First-principles data

Q: What does GW (G₀W₀@PBE) give for GaAlO₃ (space group R3c)?
A: The calculated Eg is 6.2 eV.
When GaAlO3 (alloy, R-3c) is measured, the band gap is 6.45 eV (film, XPS energy-loss onset).

Task: estimate the PBE+D3(BJ) result for Mg₃ZnO₄ (space group Cmmm) (uniaxial [010] strain of -2.4%).
Answer: calculated Eg 3.2 eV

Task: estimate the revTPSS result for ZnSiCl6 (space group P-3) (remark: doubtful: it includes the strain energy of another functional's geometry).
Answer: ΔHf -1.0 eV/atom

Q: What does HSE06@PBE give for TaSbO₅ (space group P2/m)?
A: The calculated Eg is 2.2 eV.

Task: estimate the SevenNet-l3i5 (machine-learned potential) result for W3TaGe2Si6 (space group C2/m).
Answer: polycrystalline shear modulus in the Voigt-Reuss-Hill approximation 90.93 GPa, Hill Young's modulus EH 238.9 GPa, ν_VRH 0.314, longitudinal sound velocity vl (polycrystalline) 5.771 km/s, vt (polycrystal) 3.008 km/s and Debye temperature derived from elastic moduli 411.8 K

Task: estimate the MACE-MPA-0 (machine-learned potential) result for Zn₇S₄Se₃ (space group R3m) (+0.8% (0001) biaxial strain).
Answer: energy relative to the unstrained structure 1.126 meV/atom and mean in-plane stress (negative in compression) 1.022 GPa

Task: estimate the LDA result for shandite-type Ni₃Sn₂S₂ (P = 5 GPa).
Answer: cell volume per atom 15 A^3/atom
Measurements on Ni3Sn2S2 (R-3m) at ambient pressure find a volume of 16.25 Å³/atom (diffraction).

Q: What does r2SCAN give for BaMnGe (space group P4/nmm)?
A: The net magnetic moment μ is 0.0 μ_B/atom.

Q: What does PBE give for RuRh (space group P2/m) (+1.5% (010) biaxial strain)?
A: The cell volume per atom is 14 A^3/atom.

Task: estimate the PET-MAD-S 1.6 (machine-learned potential) result for Sc2AlGa3As6 (space group Cm) (at 1.5 GPa).
Answer: cell volume per atom 20 A^3/atom

Q: What does PBE give for Fe₄Co₃Ni (space group Im3̄m) (uniaxial [111] strain of +1%)?
A: The a-axis length is 5.694 Å, the ρ_calc is 8.256 g/cc, the average nearest-neighbor distance is 2.459 Å, the smallest first-neighbour distance of iron is 2.459 Å, the longest Fe–X distance (X = first-shell neighbor) is 2.486 Å and the strain averaged over the two transverse directions is -0.230 %.

Q: What does CHGNet 0.3.0 (machine-learned potential) give for baddeleyite-type TaNO (uniaxial [001] strain of -3.6%)?
A: The cell volume per atom is 11 A^3/atom.
In experiments on unstrained TaNO (P21/c), the volume is 10.66 Å³/atom (diffraction).

Q: What does PET-MAD-S 1.6+D3(BJ) (machine-learned potential) give for 1T-HfSe2 (space group P-3m1)?
A: The cell volume per atom is 25 A^3/atom.

Q: What does rev-vdW-DF2 give for w-boron nitride (space group P6₃mc)?
A: The ρ_calc is 3.464 g/cc, the average nearest-neighbor distance is 1.565 Å, the a-axis length is 2.551 Å, the unit cell dimension c is 4.221 Å and the minimum distance from B to any other atom is 1.565 Å.
In the lab, BN (P63mc) shows a density of 3.49 g/cm³ (wurtzite, calculated from X-ray data) and a = 2.55, c = 4.213 Å (w-BN, 298 K, X-ray structural analysis).

Q: What does PBE give for BaPd₂ (space group Fd3̄m) (lattice parameters set to CaPd₂ values) (remark: without LO-TO splitting)?
A: The ω_max(Γ) is 256 cm^-1.

Q: What does PBE give for Fe₂Co₄InAl (space group R3̄m)?
A: The net magnetic moment μ is 1.3 μ_B/atom.

Task: estimate the r2SCAN result for SrCuSb (space group P6₃/mmc).
Answer: a-axis length 4.514 Å, unit cell dimension c 8.897 Å, ρ_calc 5.774 g/cc, average nearest-neighbor distance 2.879 Å, smallest first-neighbour distance of antimony 2.606 Å and longest Sb–X distance (X = first-shell neighbor) 2.606 Å
As measured, it has a = 4.52, c = 8.81 Å (single crystal, single-crystal X-ray photographs).

Q: What does rVV10 give for ScGe₂InTe₅ (space group P3m1) (remark: without LO-TO splitting)?
A: The ω_max(Γ) is 217 cm^-1.

Task: estimate the AM05 result for TaNbSe₅ (space group Cmcm).
Answer: DOS within ~0.4 eV of EF 0.520 states/eV per atom

Task: estimate the PBE+D3(BJ) result for AlB5N6 (space group P-62m) (at 1.5 GPa).
Answer: calculated lowest direct band-gap energy E_dir 3.819 eV

Q: What does rev-vdW-DF2 give for MgSnGe₂O₄ (space group I4mm)?
A: The cell volume per atom is 15 A^3/atom.

Task: estimate the r2SCAN result for Zr₃HfTi₄Si₈ (space group Pmm2) (remark: doubtful: it includes the strain energy of another functional's geometry).
Answer: ΔHf -0.5 eV/atom

Task: estimate the optB88-vdW result for ZnIn5 (space group R32).
Answer: lowest zone-center optical phonon frequency (negative if imaginary) -32.73 cm^-1

Q: What does PBE0 give for B20 ruthenium monosilicide (-1.5% (001) biaxial strain) (remark: doubtful: the step to a band edge, which was taken from another method's bands, may not hold here)?
A: The calculated Eg is 1.3 eV.
In the lab, unstrained RuSi (P213) shows a band gap of 0.26 eV (electrical transport).